- SnSi₂Ge₃ (I4̄m2, no. 119), +3% biaxial strain in the (001) plane: r2SCAN average in-plane stress (tensile positive) 3.643 GPa
- TaNb4P5 (P-6m2), +1% biaxial strain in the (0001) plane: PBEsol lattice strain perpendicular to the (0001) planes -0.843 %
- niobium(V) oxide (Nb₂O₅) (P2/m, no. 10): PBE heat of formation -2.60 eV atom⁻¹ [experiment: formation enthalpy -2.812 eV/atom (high-temperature form, 298 K)]
- wurtzite aluminum nitride, +1.2% uniaxial strain along [11-20]: PBE average Poisson strain -0.296 %
- Eu2GaAl3 (R-3m), -1.5% biaxial strain in the (0001) plane: PBE net magnetic moment μ 2.32 μB per atom
- InGaAl₄N₆ (Cm, no. 8): PBEsol (remark: doubtful) hole conductivity effective mass (directional harmonic mean) 0.890 m_e
- ordered InAl₀.₅Ga₀.₅S₃ (P1, no. 1): GW (G₀W₀@PBE) calculated bandgap energy 2.69 eV
- In₂GeSiO₇ (Cm, no. 8): PBEsol lowest Γ-point phonon frequency excluding acoustic modes (imaginary reported as negative) 103.9 cm^-1, average high-frequency dielectric constant 3.744, orientationally averaged refractive index in the long-wavelength limit 1.935
- VMoN2 (P-6m2), +1.5% uniaxial strain along [11-20]: PBEsol mean density of states in a window of roughly ±0.2 eV centred on EF 0.496 states/eV per atom, average Fermi velocity 4.046 10⁵ m/s
- ordered PbSe₀.₂₅Te₀.₇₅ (P3m1, no. 156): PBE cell volume per atom 42.3 Å³ per atom
- ordered MoSe₀.₂₅Te₁.₇₅ (Pm, no. 6), +3% biaxial strain in the (001) plane: GLLB-SC hole conductivity effective mass (directional harmonic mean) 1.701 m_e
- WIr₂Al (Fm3̄m, no. 225): PBE heat of formation -0.14 eV atom⁻¹
- AlBP₂ (P6̄m2, no. 187): PBE+D3(BJ) theoretical density 2.123 g/cc, average distance from each atom to its closest neighbor 2.094 angstrom, a 3.626 angstrom, unit-cell edge length c 6.852 angstrom, average P-site bond length (3 nearest neighbors) 2.094 angstrom
- Pt₃NiGeSi₃ (Pm, no. 6), +1% uniaxial strain along [001]: r2SCAN calculated bandgap energy 0.00 eV
- Ru₂CoNiPt₄ (R3̄m, no. 166): PBEsol net magnetic moment μ 0.48 μB per atom
- silicon dioxide (SiO₂) (P1, no. 1), -2.4% biaxial strain in the (001) plane: PBE0@PBE calculated bandgap energy 8.34 eV [experiment: unstrained SiO2 (quartz, P3121): band gap 9.0 eV (approximate)]
- Ga₃N₂Sb (P3m1, no. 156), +2.25% biaxial strain in the (0001) plane: rev-vdW-DF2 cell volume per atom 17.3 Å³ per atom
- RuNiCu₂ (P4/mmm, no. 123), at 6 GPa: PBE cell volume per atom 11.9 Å³ per atom
- HgAlInS₂Se₂ (C2, no. 5): PBEsol calculated Eg^dir 1.186 eV
- ZrSi₃O₈ (C222, no. 21): PBE heat of formation -2.64 eV atom⁻¹
- cadmium metastannate (CdSnO₃) (R32, no. 155): MACE-MPA-0+D3(BJ) (machine-learned potential) (remark: without LO-TO splitting) top zone-centre optical mode 618 cm^-1
- cubic YSn₃: PBE bulk elastic modulus 53 GPa
- MnFe₂Pt₂Ni₇ (Pmm2, no. 25): PBEsol net magnetic moment μ 1.22 μB per atom
- Ga₂AlP₃ (P3m1, no. 156): PBE bulk elastic modulus 79 GPa
- ZrFe₆Si₆ (P6/mmm, no. 191): PBE (remark: doubtful) cell volume per atom 12.5 Å³ per atom
- B2 ScAg: r2SCAN mean density of states in a window of roughly ±0.2 eV centred on EF 0.709 states/eV per atom, average Fermi velocity 5.276 10⁵ m/s
- TiCoGe (P6̄2m, no. 189), +1.6% biaxial strain in the (0001) plane, other dimensions held: MACE-MPA-0 (machine-learned potential) total energy per atom referenced to zero strain 7.539 meV/atom, average in-plane stress (tensile positive) 5.210 GPa
- Bi₂Sb₂As₃Br₃ (Cm, no. 8), -3.6% uniaxial strain along [010]: PBE+D3(BJ) a 15.47 angstrom, unit-cell parameter b 3.907 angstrom, unit-cell edge length c 9.263 angstrom, theoretical density 6.680 g/cc, average distance from each atom to its closest neighbor 2.746 angstrom, d_min(Bi–first shell) 2.770 angstrom
- NbTiCN (Cm): r2SCAN heat of formation -1.27 eV atom⁻¹
- LiMnBi2 (P4/nmm): PBEsol (remark: not the ground state) heat of formation 0.08 eV atom⁻¹
- calcite-type FeBO3 (R-3c): LAK net magnetic moment μ 0.00 μB per atom
- Au2P3 (C2/m), +1.6% uniaxial strain along [010]: vdW-DF-cx cell volume per atom 19.0 Å³ per atom [experiment: unstrained Au2P3 (C2/m): volume 18.77 Å³/atom (diffraction)]